DFT results

GFN1-xTB (tight binding) gives W2S3Se (space group P-3m1) an energy relative to the P3m1 order of 1.401 meV/atom.
DFT (PBE) predicts that In$_{3}$BAs$_{4}$ (space group Pm, monoclinic) (+3% [010] uniaxial strain) has a longest distance from B to its first shell of neighbours of 2.419 Å and a mean transverse strain of -0.716 %.
DFT (PBEsol) predicts that Ba$_{3}$ZrTi$_{2}$O$_{9}$ (space group Pmm2, orthorhombic) has a mean electron effective mass of 0.71 m_e.
DFT (PBEsol) predicts that a 2D slab of ordered Mg0.5Cd0.5Cl2 has a lattice constant a of 3.710 Å, a lattice constant b of 6.460 Å, a mean distance to the nearest neighbour of 2.530 Å and a height between the outermost atoms of 2.849 Å.
DFT (PBEsol) predicts that CsAgPb$_{2}$I$_{6}$ (space group P4/mmm, tetragonal) has a hole mass (harmonic mean over directions) of 0.719 m_e.
DFT (PBE) gives In$_{2}$GaAlSe$_{6}$ (space group R3, rhombohedral) (remark: without LO-TO splitting) a highest zone-center phonon frequency of 262 cm-1.
r²SCAN+D3(BJ) predicts that Mo$_{2}$S$_{3}$Te (space group P3m1, trigonal) ((0001) plane strained biaxially by -4.5%, remaining dimensions unchanged) has a hole mass (harmonic mean over directions) of 0.842 m_e, an energy relative to the unstrained cell of 70.52 meV/atom and a mean in-plane stress, positive in tension of -14.04 GPa.
PBE+D3 predicts that Zn$_{4}$SSe$_{3}$ (space group Cm, monoclinic) (remark: doubtful: it includes the strain energy of another functional's geometry) has a formation energy of -0.73 eV/atom.
PBE+U gives SrNi$_{3}$VO$_{8}$ (space group R$\bar{3}$m, rhombohedral) a lattice constant a of 5.813 Å and a lattice constant c of 17.55 Å.
DFT (r2SCAN) predicts that NiAs-type molybdenum mononitride ([0001] axis strained by +1%, remaining dimensions unchanged) has a density of states within about 0.2 eV of the Fermi level of 0.828 states/eV per atom and a mean Fermi velocity of 3.507 10⁵ m/s.
hybrid DFT (HSE06) predicts that a 2D form of vanadium diselenide (VSe$_{2}$) (ε$_{biax}$ = +1% in plane) (remark: not the ground state) has a calculated band gap of 0.00 eV.
DFT (PBE) gives CaHBO3 (space group P21/c) a volume of 11.0 Å³/atom. Measurements on it find a volume of 10.61 Å³/atom (diffraction).